Computed values

Formula	Space group	Case	Theory	Remark	Result	lab value
Co2 Ir1 Ru1	P4/mmm	-	PET-OMat-S (machine-learned potential)	-	average volume per atom 12.4 Å³ per atom	-
GeS	-	sheet, +1.5% biaxial strain in its plane	PBE+D3(BJ)	-	VBM depth below vacuum 5.01 eV	-
Au3 Cs1 Se2	P-3m1	-	PBEsol	-	average volume per atom 29.6 Å³ per atom	volume 29.64 Å³/atom (diffraction)
fluorite magnesium fluoride	-	-	PBE	-	lowest zone-centre optic mode frequency (negative when imaginary) 234.2 cm-1	-
titanium(IV) sulfide	P-3m1	under biaxial strain of +3% in the (0001) plane	LDA	doubtful	electronic DOS in a window of about ±0.2 eV centered on the Fermi energy 0.183 states/eV per atom	-
ordered HgS0.5Se0.5	P3m1	-	PBE	-	heat of formation -0.15 eV atom⁻¹	-
cubic lead titanium oxide	Pm-3m	-	TPSS	-	G_Hill 101.7 GPa; Young's modulus (Voigt–Reuss–Hill average) 258.8 GPa; stiffness matrix element C11 327.7 GPa; stiffness matrix element C12 119.5 GPa; stiffness matrix element C44 100.2 GPa	C11 234 GPa (cubic paraelectric, 783 K), C44 62 GPa (cubic paraelectric, 783 K); PbTiO3 (P4mm): Young's modulus 81 GPa (298 K)
Pd1 Pt1 Se4	P2_1/c	-0.8% uniaxial deformation along [001]	PBEsol	-	largest Se–ligand distance in the first coordination shell 2.444 Å; average lateral strain 0.321 %	-
ZrSi2O6	C222	+2.4% biaxial strain in the (001) plane, other dimensions held	LDA	-	total energy per atom referenced to zero strain 12.15 meV per atom; direction-averaged in-plane stress σ_ip (positive for tension) 5.012 GPa	-
ordered Mg0.6Zn0.4O	R-3m	under biaxial strain of -4.5% in the (0001) plane	PBE	-	lattice parameter along the a axis 2.895 Å; c-axis lattice parameter 37.97 Å; volumetric mass density 5.129 g cm⁻³; mean NN distance 2.088 Å; shortest O–X distance (X in the first shell) 2.068 Å; largest O–ligand distance in the first coordination shell 2.129 Å	-
C2 Si1 Ti3	P6_3/mmc	under biaxial strain of +1.6% in the (0001) plane	PBEsol	-	average volume per atom 12.0 Å³ per atom	unstrained C2 Si1 Ti3 (P63/mmc): volume 12.06 Å³/atom (diffraction)
ordered Al0.5In0.5GaO3	P-3m1	-	LDA	-	theoretical band gap 2.14 eV	-
Al2 Bi1 O6 Sc1	R3	uniaxially strained by +1.6% along [0001], zero transverse strain	PBE	-	directional harmonic mean hole mass ⟨1/m_h*⟩⁻¹ 1.809 mₑ; total energy per atom referenced to zero strain 1.663 meV per atom; tension-positive uniaxial stress 3.567 GPa	-
lithium bismuthate	R-3c	constrained to the LiNbO3 lattice	PBEsol	-	mean NN distance 1.834 Å; mean Bi-site bond distance (CN = 6) 2.046 Å	-
Au2 Ge1 In1 La2	P3m1	-	PBE	-	electronic DOS in a window of about ±0.2 eV centered on the Fermi energy 0.659 states/eV per atom	-
Hf2 N5 V1 Zr2	R-3m	-	PET-OMat-S (machine-learned potential)	-	lowest zone-centre optic mode frequency (negative when imaginary) 79.26 cm-1	-
10H-silicon carbide	P3m1	+2% uniaxial deformation along [0001]	PBEsol	-	CBM effective mass 0.49 mₑ	unstrained SiC (phase not stated): electron mass 0.6 m_e
La1 Pd2 Si2	I4/mmm	under biaxial strain of +1.5% in the (001) plane	PBE	-	average volume per atom 18.8 Å³ per atom	-
Fe1 Ni2 Pt1	Pmmm	under biaxial strain of +0.8% in the (001) plane	EAM (force field)	-	total energy per atom referenced to zero strain 1.411 meV per atom; direction-averaged in-plane stress σ_ip (positive for tension) 2.438 GPa	-
B2 Co1 Ni3	Fmm2	-1% uniaxial deformation along [001]	PET-OMat-S (machine-learned potential)	-	average volume per atom 8.7 Å³ per atom	-
Bi1 Mg2 Sb1 Yb1	P3m1	-2.25% uniaxial deformation along [0001]	SevenNet-l3i5 (machine-learned potential)	-	lowest zone-centre optic mode frequency (negative when imaginary) 52.41 cm-1	-
SrFe2P4O14	P-1	spins alternating (001) planes	PBE	-	theoretical band gap 1.04 eV	-
In3 Rb1 Se2	P6/mmm	-	PET-OMAD-S (machine-learned potential)	-	heat of formation -0.33 eV atom⁻¹	-
Ba2 Ge1 O6 Zr1	Amm2	constrained to the Pb2ZrGeO6 lattice	optB86b-vdW	-	CBM effective mass 0.41 mₑ	-
Al6 Cu1 Ru5	Cmmm	-2.4% uniaxial deformation along [001]	PBE	-	electronic DOS in a window of about ±0.4 eV centered on the Fermi energy 0.490 states/eV per atom	-
Mo1 Nb1 S4	P-3m1	under biaxial strain of +0.8% in the (0001) plane	PBE+D3(BJ)	doubtful: the average over energy may be far from the value at the Fermi level itself, and can even change the other way	electronic DOS in a window of about ±0.4 eV centered on the Fermi energy 0.353 states/eV per atom	-
Au2 In5 Sb7	R3m	-	AM05	-	theoretical band gap 0.00 eV	-
Fe2 Mn1 Ni8 Pd1	P4mm	uniaxially strained by +1.5% along [001], zero transverse strain	PBE	-	electronic DOS in a window of about ±0.4 eV centered on the Fermi energy 0.870 states/eV per atom; spin polarisation near the Fermi level -44.38 %; maximum site-projected spin moment 3.385 Bohr magnetons; total energy per atom referenced to zero strain 2.063 meV per atom; tension-positive uniaxial stress 3.718 GPa	-
W2Mo2SeTe7	P3m1	-	PBEsol	doubtful: it includes the strain energy of another functional's geometry	heat of formation -0.25 eV atom⁻¹	-
Pt1 Te4 Ti1	P2/m	pressurized to 4 GPa	PBE+D3(BJ)	-	net magnetic moment μ 0.03 μ_B/atom	-
ordered Cd0.5Zn0.5O	P3m1	-2% uniaxial deformation along [0001]	SevenNet-l3i5 (machine-learned potential)	-	lowest zone-centre optic mode frequency (negative when imaginary) 37.77 cm-1	-
ordered WS1.5Te0.5	Pmn2_1	-	rev-vdW-DF2	-	volumetric mass density 8.148 g cm⁻³; mean NN distance 2.466 Å; lattice parameter along the a axis 3.255 Å; b 13.24 Å; c-axis lattice parameter 5.594 Å; mean W-site bond distance (CN = 6) 2.499 Å	-